Simulation summary

Within DFT (PBEsol), Ti₂MoCN₂ (P-3m1) (+2.4% uniaxial strain along [1-100]) is found to have a mean atomic volume of 9.8 Å³/atom.
Cd₃SeTe₂ (P3m1) (-0.5% uniaxial strain along [1-100]) was studied in bond-order (force field), where its mean atomic volume equals 31.7 Å³/atom.
Within DFT (PBEsol), RuCrCN (P6₃mc) is found to have a mean atomic volume of 8.9 Å³/atom.
ordered Hf₀.₅Zr₀.₅N (P4/mmm) was studied in revPBE, where its mean atomic volume equals 12.1 Å³/atom.
GeHf2O6 (C222) (-2% biaxial strain in the (100) plane) was studied in CHGNet 0.3.0 (machine-learned potential), where its mean atomic volume equals 21.7 Å³/atom.
CdZn₂In₂O₆ (R3m) (+0.8% biaxial strain in the (11-20) plane) was studied in DFT (PBEsol), where its mean atomic volume equals 13.6 Å³/atom.
cubic barium zirconate (Pm-3m) (-0.5% uniaxial strain along [111]) was studied in RPBE, where its mean atomic volume equals 15.4 Å³/atom. Experimentally, unstrained BaZrO3 (Pm-3m) has a volume of 14.73 Å³/atom (diffraction).
MnFe₂Pd₃ (P2/m) was studied in DFT (PBE), where its mean atomic volume equals 14.3 Å³/atom.